Calculated properties

Within PBEsol+SOC, HgRh2NiC in P4/mmm is found to have a computed band gap of 0.00 eV.
Within r2SCAN meta-GGA, iridium diboride (IrB<sub>2</sub>) in Pmmn is found to have a computed band gap of 0.00 eV.
Within HSE06 hybrid DFT, SnSiGe2 in P3m1 (+3% biaxial strain in the (0001) plane) is found to have a computed band gap of 0.00 eV.
zinc-blende MgSe in F-43m was studied in rMS-RPBEl, where its computed band gap equals 3.36 eV. Measurements on MgSe (F-43m) find a band gap of 4.05 eV (zinc blende, 300 K).
LaZrNbO<sub>6</sub> in P312 was studied in DD-RSH-CAM, where its computed band gap equals 6.61 eV.
SnGe<sub>2</sub>C in Pmm2 was studied in WC, where its computed band gap equals 0.00 eV.
Zr<sub>3</sub>Pd in Pm-3n was studied in PBEsol+DMFT, where its computed band gap equals 0.00 eV.
RbScSe<sub>2</sub> in R-3m was studied in DFT (PBEsol), where its computed band gap equals 1.26 eV.
Within r2SCAN meta-GGA, Ca<sub>2</sub>CdBi<sub>2</sub> in Cmc2<sub>1</sub> (lattice fixed to that of Sr<sub>2</sub>CdBi<sub>2</sub>) is found to have a computed band gap of 0.35 eV.
Within r2SCAN+SOC, AuBiAs in P3m1 is found to have a computed band gap of 0.00 eV.
calcium metasilicate (CaSiO<sub>3</sub>) in Imma was studied in evGW0@r2SCAN, where its computed band gap equals 6.95 eV.
Ti4MoPd in P4/mmm was studied in HSE06 hybrid DFT, where its computed band gap equals 0.00 eV.
Cs<sub>2</sub>KNaOI<sub>2</sub> in Immm was studied in DD-RSH-CAM, where its computed band gap equals 4.55 eV.
Within r2SCAN meta-GGA, Ga<sub>3</sub>SnCN<sub>3</sub> in Pm is found to have a computed band gap of 1.07 eV.
Within r2SCAN+rVV10+SOC, Na2SrGeBr6 in R3 is found to have a computed band gap of 3.86 eV.
ordered Sc<sub>0.5</sub>In<sub>0.25</sub>Ga<sub>0.25</sub>N in Cm was studied in HSE06 hybrid DFT, where its computed band gap equals 2.59 eV.
chalcopyrite MgSiAs2 in I-42d (-1.5% biaxial strain in the (001) plane) was studied in B3PW91, where its computed band gap equals 2.43 eV. As measured, unstrained MgSiAs2 (I-42d) has an optical gap of 1.83 eV (at an unstated temperature).
Within r2SCAN meta-GGA, ordered Mg<sub>0.25</sub>Zn<sub>0.75</sub>S<sub>0.75</sub>Se<sub>0.25</sub> in R3m is found to have a computed band gap of 2.25 eV.
Zr<sub>2</sub>Au<sub>3</sub> in P4/nmm was studied in HSE06 hybrid DFT, where its computed band gap equals 0.00 eV.
gallium monochloride (GaCl) in C2/m was studied in HSE06+D3(BJ), where its computed band gap equals 1.25 eV.
Within DD-r2SCANH, defect chalcopyrite cadmium indium telluride in I-4 (pressure: 1 GPa) is found to have a computed band gap of 1.89 eV. Measurements on CdIn2Te4 (I-4) at ambient pressure find a band gap of 1.15 eV (indirect).
Within B3LYP, ordered In<sub>0.8</sub>Al<sub>0.2</sub>P in Imm2 (lattice fixed to that of In<sub>4</sub>AlAs<sub>5</sub>) is found to have a computed band gap of 1.31 eV. As measured, In0.8Al0.2P (P63mc) has a band gap of 1.8 eV (nanostructure, 300 K, broad cathodoluminescence peak assigned to the shell).
Within N12, half-Heusler HfRhBi is found to have a computed band gap of 0.31 eV.
Within HISS+SOC, Hg2Sn2Bi3As in C2 is found to have a computed band gap of 0.00 eV.